In experiments on CaZnSn (P63mc), the volume is 23.86 Å³/atom (diffraction). At the PBEsol level, CaZnSn (F-43m) shows a volume of 23.9 Å³ per atom.
At the r²SCAN+SOC level, the B1 zirconium mononitride(110) surface (film thickness 9.7 Å) shows a density of states within about 0.2 eV of the Fermi level of 0.378 states/eV per atom.
At the PBEsol level, the Cd2 S3 Zn1(10-10) surface (P6_3mc) (film thickness 10.4 Å) shows an ionization potential of 5.84 eV.
According to r2SCAN, a neutral Co antisite on the Si site (site 2 of 3) in Co2 Si3 W1 (P-4m2) (24 atoms per supercell) (remark: doubtful: the moment doesn't fit the electron count, so bands are partly filled on this k-mesh) has a net spin moment of the cell of 2.485 μB and a largest spin moment on one atom of 1.985 μB.
At the HSE06 level, the Ba3 N2 O1 Zn1(110) surface (P4/mmm) (film thickness 5.7 Å) shows a calculated band gap of 1.33 eV.
At the WC level, Nb3 Pd1 V5 (Imm2) shows a density of states within about 0.4 eV of the Fermi level of 1.125 states/eV per atom.
At the SCAN+rVV10 level, Ga2TeSe (P2/m) shows an energy of formation of -0.45 eV per atom.
At the r2SCAN level, substitutional Be on the Ge site in hexagonal Mn3Ge (P6_3/mmc) (substituted fraction x = 1/6) shows a lattice constant a of 5.401 Å, a lattice constant c of 4.356 Å, a mean distance from the doped site to its 12 nearest neighbours of 2.655 Å and a change in volume per atom of -2.140 %.
At the mBEEF level, substitutional Ta on the Nb site in Co4 Nb1 Ni1 (F-43m) (substituted fraction x = 1/4) (remark: doubtful: it includes the strain energy of another functional's geometry) shows a substitution energy of -0.15 eV.
According to mTASK, the Mg2 Pt1 Sn1(0001) surface (P6_3/mmc) (film thickness 4.2 Å) (remark: doubtful) has a density of states within about 0.2 eV of the Fermi level of 0.497 states/eV per atom.
At the HSE06 level, the Cu2 Na2 S4 Zr1(010) surface (C2/m) (film thickness 7.4 Å) shows an electron affinity of 3.11 eV.
According to RPA@r²SCAN, N1 P2 W3 (R32) (remark: doubtful: it includes the strain energy of another functional's geometry) has an energy of formation of -0.06 eV per atom.